HSE06 run on orthorhombic perovskite rubidium niobate finished: cell volume per atom = 14 A^3/atom [expt.: volume 13.63 Å³/atom (300 K, diffraction)]
PET-OMat-S (machine-learned potential) run on Cu2NiLa [R3m] finished: cell volume per atom = 18 A^3/atom
PBEsol run on SnZn2Co2Ge [Cm], 2 + 2 superlattice finished: cell volume per atom = 15 A^3/atom
PET-OMat-S (machine-learned potential) run on FeRhPt [I4mm] (remark: not the ground state) finished: cell volume per atom = 13 A^3/atom
Stillinger-Weber (force field) run on Zn4TeSSe2 [P2221], 2 + 2 superlattice finished: cell volume per atom = 24 A^3/atom
r²SCAN+rVV10 run on HfNbS2Te2 [P3m1] finished: cell volume per atom = 25 A^3/atom
PET-OMat-S (machine-learned potential) run on PtNiTi6 [F4132], 2 + 2 superlattice finished: cell volume per atom = 16 A^3/atom
EAM (force field) run on AgAu [Pmma], 1 + 1 superlattice finished: cell volume per atom = 17 A^3/atom
r2SCAN run on inverse Heusler Fe2CoSi [F-43m] finished: cell volume per atom = 11 A^3/atom
r2SCAN run on IrAlTa3Zr3 [R32], 2 + 2 superlattice finished: cell volume per atom = 19 A^3/atom
HSE06 run on SnCu2Zr2SiP2 [P-4m2] finished: cell volume per atom = 16 A^3/atom
CHGNet 0.3.0 (machine-learned potential) run on rocksalt mercury(II) selenide [Fm-3m] finished: cell volume per atom = 25 A^3/atom [expt.: HgSe (F-43m): volume 28.15 Å³/atom (diffraction)]
r2SCAN run on WC-type tantalum(IV) carbide [P-6m2] finished: cell volume per atom = 12 A^3/atom [expt.: TaC (Fm-3m): volume 11.04 Å³/atom (diffraction)]
N12 run on Ta3Nb3Te2 [R-3], 2 + 2 superlattice finished: cell volume per atom = 18 A^3/atom
SG4 run on BiPdCs2Sb [Amm2], 1 + 1 superlattice finished: cell volume per atom = 39 A^3/atom
PBEsol run on V2TaZrGe2 [P4mm] finished: cell volume per atom = 16 A^3/atom
r2SCAN run on antiperovskite Sc3InC [Pm-3m] finished: cell volume per atom = 19 A^3/atom
r2SCAN run on In2N [P63mc] finished: cell volume per atom = 17 A^3/atom
SevenNet-l3i5 (machine-learned potential) run on Ag2Au2SnGeO4 [C2], 1 + 1 superlattice finished: cell volume per atom = 17 A^3/atom
PBEsol run on cubic inverse perovskite Ca3GeO finished: cell volume per atom = 21 A^3/atom [expt.: volume 21.14 Å³/atom (diffraction)]
SG4 run on Mo4Ta [I4/m] finished: cell volume per atom = 16 A^3/atom
r²SCAN-L run on elemental tin [P6/mmm] finished: cell volume per atom = 28 A^3/atom [expt.: Sn (I41/amd): volume 27.05 Å³/atom (diffraction)]
PET-OMAD-S (machine-learned potential) run on Nb2Mo2C3 [R3m], 4 + 4 superlattice finished: cell volume per atom = 12 A^3/atom
r2SCAN run on VTiB2 [Pmc21], 1 + 1 superlattice finished: cell volume per atom = 10 A^3/atom